DFT results

ScIn3O6 (P-3m1) by mBJ => calculated minimum direct energy gap 2.883 eV
orthorhombic GeS2 by PBE+D3(BJ) => density 3.018 g/cm^3, mean nearest-neighbour distance 2.234 angstrom, a 11.78 angstrom, b-axis length 22.50 angstrom, c-axis length 6.815 angstrom, d_min(Ge–any atom) 2.228 angstrom [measured: density 2.94 g/cm³ (orthorhombic, 287 K), a = 11.66, b = 22.34, c = 6.86 Å (diffraction, on the paper's own axes)]
Pt3S2Se4 (C2/m), uniaxial [010] strain of -1.6% by rev-vdW-DF2 => electronic density of states near the Fermi level (within about 0.2 eV) 0.154 states/eV per atom, strain-induced change in total energy 2.017 meV per atom, uniaxial stress (tension positive) -1.979 GPa
ordered Cd0.5Zn0.5Te (P3m1), at 1.5 GPa by PET-OMat-S+D3(BJ) (machine-learned potential) => mean atomic volume 30.4 Å^3/atom
ordered GeS0.25Se0.75 (Pm), at 6 GPa by GW (G₀W₀@PBE) => calculated band-gap energy 0.30 eV [measured: GeS0.25Se0.75 (alloy, Pnma): band gap 1.27 eV (nanostructure, diffuse reflectance)]
AgI-IV, biaxially strained by -1.5% in the (001) plane by PBE+D3 (remark: without LO-TO splitting) => highest optical phonon frequency at Γ 125 cm^-1 [measured: AgI (P63mc): highest zone-centre phonon 112 cm⁻¹ (nanostructure, Raman scattering)]
CuAu-ordered InGaP2 (P-4m2) by mBJ => calculated minimum direct energy gap 1.999 eV [measured: InGaP2 (alloy, F-43m): band gap 1.9 eV (295 K)]
Sb2Te3, sheet, -3% biaxial strain in its plane by GGA-PBE => mean nearest-neighbour distance 3.018 angstrom, thickness t measured between outermost atomic centres 7.616 angstrom, shortest bond length from Sb to its first coordination sphere 2.982 angstrom, distance from Sb to its farthest first-shell neighbor 3.163 angstrom
ordered Ga0.5Al0.5Sb (F-43m) by GGA-PBE (remark: doubtful: it includes the strain energy of another functional's geometry) => configurational energy (P-4m2 ordering taken as zero) -0.921 meV per atom
NbSbBr (P3m1), biaxially strained by -1% in the (0001) plane by r2SCAN+rVV10 => electronic density of states near the Fermi level (within about 0.2 eV) 0.556 states/eV per atom, ⟨vF⟩ 4.159 10⁵ m/s
VNbN2 (Pmma) by GGA-PBEsol => density 7.529 g/cm^3, mean nearest-neighbour distance 2.117 angstrom
MoLa2N2O2 (P-6m2), at 20 GPa by GGA-PBEsol (remark: doubtful) => magnetization M 0.14 μ_B/atom